Computed values

PBEsol predicts that Al4As2PSb (I-4) (remark: without LO-TO splitting) has a highest zone-center phonon frequency of 390 cm-1.
r2SCAN+D4 gives cubic perovskite strontium metasilicate (at 15 GPa) (remark: without LO-TO splitting) a highest zone-center phonon frequency of 719 cm-1.
HSE06 predicts that Rh5Ta (Cmmm, orthorhombic) (remark: without LO-TO splitting) has a highest zone-center phonon frequency of 263 cm-1.
PBEsol predicts that Pt6ZrSi4 (P-6m2, hexagonal) (on the lattice of ZrNi6Si4) (remark: without LO-TO splitting) has a highest zone-center phonon frequency of 649 cm-1.
r2SCAN predicts that BaNb2O6 (barium metaniobate) (Pbam, orthorhombic) (remark: without LO-TO splitting) has a highest zone-center phonon frequency of 837 cm-1.
MACE-MPA-0+D3(BJ) (machine-learned potential) predicts that MgLiNaSe2 (I-4m2, tetragonal) (remark: without LO-TO splitting) has a highest zone-center phonon frequency of 391 cm-1.
HSE06 predicts that TiZrGe2O8 (Immm, orthorhombic) (at 5 GPa) (remark: without LO-TO splitting) has a highest zone-center phonon frequency of 869 cm-1.
PET-OMat-S (machine-learned potential) gives ZnRbSb (F-43m, cubic) (remark: without LO-TO splitting) a highest zone-center phonon frequency of 121 cm-1.
SOGGA gives RhPdCuAl (F-43m) (remark: without LO-TO splitting) a highest zone-center phonon frequency of 301 cm-1.
r2SCAN predicts that FrAgCu2Se2 (C2/m) (remark: without LO-TO splitting) has a highest zone-center phonon frequency of 326 cm-1.
HSE06+D3(BJ) gives Ga6Se5S (P3m1, trigonal) (+1.6% uniaxial strain along [1-100]) (remark: without LO-TO splitting) a highest zone-center phonon frequency of 336 cm-1.
PBEsol predicts that AgTi2 (I4/mmm, tetragonal) (-2% uniaxial strain along [100]) (remark: without LO-TO splitting) has a highest zone-center phonon frequency of 293 cm-1.
vdW-DF3-opt2 predicts that hcp ruthenium (+3% uniaxial strain along [11-20]) (remark: without LO-TO splitting) has a highest zone-center phonon frequency of 261 cm-1.
PBEsol predicts that ZnNi4Sb (C2/m, monoclinic) (remark: without LO-TO splitting) has a highest zone-center phonon frequency of 264 cm-1.
PBEsol predicts that Fe4Y2Si3Ge (Amm2, orthorhombic) (+2.4% biaxial strain in the (001) plane, other dimensions held) (remark: without LO-TO splitting) has a highest zone-center phonon frequency of 407 cm-1.
PBEsol gives Bi2Mg4AsPO12 (Amm2, orthorhombic) (remark: without LO-TO splitting) a highest zone-center phonon frequency of 1088 cm-1.
HSE06 gives Zn3Be2Se4Te (R3m, rhombohedral) (-3% biaxial strain in the (11-20) plane) (remark: without LO-TO splitting) a highest zone-center phonon frequency of 575 cm-1.
PBEsol gives LaCaCsI6 (P312, trigonal) (remark: without LO-TO splitting) a highest zone-center phonon frequency of 186 cm-1.
r2SCAN predicts that Ti6InGa (P-6m2) (remark: without LO-TO splitting) has a highest zone-center phonon frequency of 279 cm-1.
PBEsol predicts that In2O3 (Pbcn) (-1.5% biaxial strain in the (010) plane) (remark: without LO-TO splitting) has a highest zone-center phonon frequency of 614 cm-1. Experiment gives unstrained In2O3 (cubic bixbyite, Ia-3) a highest zone-centre phonon of 636.2 cm⁻¹ (single crystal, 10 K, Raman spectroscopy).
MACE-MPA-0 (machine-learned potential) gives PdHf2 (I4/mmm, tetragonal) (remark: without LO-TO splitting) a highest zone-center phonon frequency of 169 cm-1.
SG4 predicts that Mg5BaP4 (P-3m1, trigonal) (remark: without LO-TO splitting) has a highest zone-center phonon frequency of 345 cm-1.
HSE06 gives ZrCd2N2 (P-3m1, trigonal) (remark: without LO-TO splitting) a highest zone-center phonon frequency of 598 cm-1.
HSE06+D3 gives 2H-chromium disulfide (+1.8% shear strain between [11-20] and [0001]) (remark: without LO-TO splitting) a highest zone-center phonon frequency of 555 cm-1.
PBEsol predicts that Cd5Se4Te (I4/mmm, tetragonal) (remark: without LO-TO splitting) has a highest zone-center phonon frequency of 161 cm-1.
PBEsol predicts that SnTi3 (Pm-3n, cubic) (remark: without LO-TO splitting) has a highest zone-center phonon frequency of 313 cm-1.
HSE06 gives hexagonal zirconium monoxide (P-62m, hexagonal) (+1.6% uniaxial strain along [1-100]) (remark: without LO-TO splitting) a highest zone-center phonon frequency of 525 cm-1.
PET-OMat-S (machine-learned potential) predicts that IrLa2Ca2 (P4/mmm, tetragonal) (remark: without LO-TO splitting) has a highest zone-center phonon frequency of 211 cm-1.
MACE-MPA-0 (machine-learned potential) gives RhZr2Mg (P4mm, tetragonal) (at 3 GPa) (remark: without LO-TO splitting) a highest zone-center phonon frequency of 252 cm-1.
PBEsol predicts that Cd2Mg3ZnO6 (P1) (remark: without LO-TO splitting) has a highest zone-center phonon frequency of 549 cm-1.
optB88-vdW gives CaBa2H6 (Fm-3m, cubic) (remark: without LO-TO splitting) a highest zone-center phonon frequency of 1213 cm-1.
PBEsol predicts that Cd2Sn2As2BiSb (C2) (at 0.5 GPa) (remark: without LO-TO splitting) has a highest zone-center phonon frequency of 203 cm-1.